TaNb3AsP3 (space group Cm), at 5 GPa by GGA-PBEsol -> volume 15.5 A^3/atom
BeZnO2 (space group I-42d) by LDA -> enthalpy of formation -2.37 eV/atom
CuCoCl3I (space group P1) by SevenNet-l3i5 (machine-learned potential) (remark: without LO-TO splitting) -> highest optical phonon frequency at Γ 301 cm-1
C2H5N7O4 (space group P2_1/c) by CHGNet 0.3.0+D3(BJ) (machine-learned potential) (remark: doubtful: it relaxed to a cell whose proportions differ from the given one's by over 8%) -> volume 9.4 A^3/atom [measured: volume 9.37 Å³/atom (153 K, diffraction)]
AgInSeTe (space group R3m), (0001)-plane biaxial strain: +2.4% by HSE -> calculated band gap 0.00 eV
Ta6Al7 (space group R-3m) by PET-OMat-S (machine-learned potential) -> C44 70.51 GPa, Voigt-Reuss-Hill Poisson ratio ν_VRH 0.266, longitudinal wave speed cL in a polycrystal 5.171 km s⁻¹, shear sound speed (polycrystalline) 2.921 km s⁻¹, ΘD (elastic) 381.4 K
CCl3F3Si (space group C2/m) by HSE06+D3 -> volume 22.0 A^3/atom [measured: volume 21.24 Å³/atom (diffraction)]
NbRuCoGa (space group F-43m) by PET-OMat-S (machine-learned potential) -> lowest optical-branch frequency at the BZ center (negative for an imaginary mode) 184.0 cm-1
Cd2InSbO6 (space group R3), +2.25% [0001] uniaxial strain by GGA-PBEsol (remark: doubtful: two programs disagree under PBEsol) -> harmonic average of the effective mass of holes over crystal directions 1.986 m0
LuPt5As (space group P4/mmm) by GGA-PBEsol -> lowest optical-branch frequency at the BZ center (negative for an imaginary mode) 83.78 cm-1
Na9PTe3 (space group Pm-3m) by HSE -> average electron effective mass 0.22 m0
Al3BAs4 (space group R3m) by revTPSS -> average electron effective mass 0.10 m0
BaSrCo4P8 (space group P4/mmm) by optB86b-vdW -> calculated band gap 0.00 eV
MgSn2O3 (space group C2/m), (001)-plane biaxial strain: -3% by rev-vdW-DF2 -> harmonic average of the effective mass of holes over crystal directions 0.934 m0, strain energy per atom 15.12 meV per atom, mean biaxial stress (tension positive) -4.774 GPa
La2AlO2 (space group I4/mmm) by r²SCAN -> volume 23.5 A^3/atom
Ca4BiTe2Br (space group Cccm) by r²SCAN -> enthalpy of formation -1.73 eV/atom
Nd2AlNO3 (space group I4mm) by MACE-MPA-0 (machine-learned potential) -> enthalpy of formation -2.86 eV/atom
Cd2Hg2SSe3 (space group R3m) by r²SCAN -> enthalpy of formation -0.50 eV/atom
beta-O (space group R-3m) by SCAN0 -> maximum atom-resolved spin moment 0.845 Bohr magnetons
CH2ClI (space group Pna2_1) by r²SCAN+D4 -> calculated band gap 3.78 eV
LiAlS2 (space group R-3m) by HSE -> average electron effective mass 0.50 m0
CsNa2AgO2 (space group I4/mmm) by LDA (remark: without LO-TO splitting) -> highest optical phonon frequency at Γ 528 cm-1
Ti2SiMoC4 (space group P3m1) by r²SCAN -> a 3.231 angstrom, c 21.84 angstrom, density 4.504 g/cm3, average nearest-neighbor distance 1.969 angstrom
Zr2PdMn3Al2 (space group P3m1) by SevenNet-0 (machine-learned potential) -> volume 15.9 A^3/atom
CuSe (space group I4/m) by r²SCAN -> D(E) averaged from about 0.2 eV below to about 0.2 eV above EF 0.357 states/eV per atom
CuAgSbO3 (space group Pc), keeping the CuAgBiO3 lattice by GGA-PBEsol -> average nearest-neighbor distance 2.011 angstrom, mean Sb-site bond distance (CN = 6) 2.260 angstrom
F (space group I-43m) by HSE06+D3 -> calculated band gap 6.09 eV
Mg2SnSe4 (space group Fd-3m), +0.8% biaxial strain in the (001) plane by r²SCAN -> volume 24.9 A^3/atom
zinc-blende CoN by r²SCAN -> D(E) averaged from about 0.2 eV below to about 0.2 eV above EF 0.720 states/eV per atom, mean magnitude of the group velocity on the Fermi surface 5.006 10⁵ m/s
C2H6Br5SeTa (space group Cmc2_1), at 1 GPa by r²SCAN+D3(BJ) -> volume 18.4 A^3/atom
Ge3Si (space group C2/m), +1% uniaxial strain along [100] by MACE-MPA-0 (machine-learned potential) -> volume 22.6 A^3/atom
Sc4CoAu2Ga (space group R-3m) by AM05 -> calculated band gap 0.00 eV